DFT results

formula & space group & case & measured & functional & remark & calculated bandgap [eV] \\
\hline
monoclinic CuILi$_2$S$_3$Te & Cm, #8 & - & - & PBEsol0 & doubtful: the step to a band edge, which was taken from another method's bands, may not hold here & 2.62 \\
orthorhombic ordered Sr$_{0.5}$Ca$_{0.5}$TiO$_3$ & Imm2, #44 & - & - & LDA & - & 2.17 \\
monoclinic Ge$_2$Si & C2/m, #12 & +0.5% isotropic strain within the (001) plane & - & B3PW91 & - & 1.38 \\
orthorhombic As$_2$Ga$_2$InP & Imm2, #44 & - & - & HSE06@PBE & - & 0.91 \\
tetragonal HfN$_8$Si$_5$ & I-4, #82 & +1.6% uniaxial strain parallel to [001] & - & PBE0@PBE & - & 5.43 \\
tetragonal yttrium tantalate & P-4m2, #115 & at 9 GPa & YTaO4 (P2/c): optical gap = 5.1 eV (at an unstated temperature, from absorption and luminescence, on a powder) & GW (G₀W₀@PBE) & - & 3.64 \\
monoclinic Al$_2$B$_2$GaN$_5$ & Cm, #8 & +2% uniaxial strain parallel to [001] & - & LDA & - & 2.82 \\
orthorhombic LaNaO$_6$Zr$_2$ & Pmma, #51 & ordered Pmma structure with 33% unlike-atom pairs & - & HSE06@PBE & - & 5.58 \\
Al3P2As & P3m1 & - & - & HSE06@PBE & - & 2.03 \\
LaYAl2O6 & R32 & - & - & HSE06@PBE & - & 6.69 \\
monoclinic Hf$_5$N$_7$Zr$_2$ & C2/m, #12 & at 6 GPa & - & vdW-DF-cx & - & 0.00 \\
TiMoCo6 & P-6m2 & - & - & PBEsol & - & 0.00 \\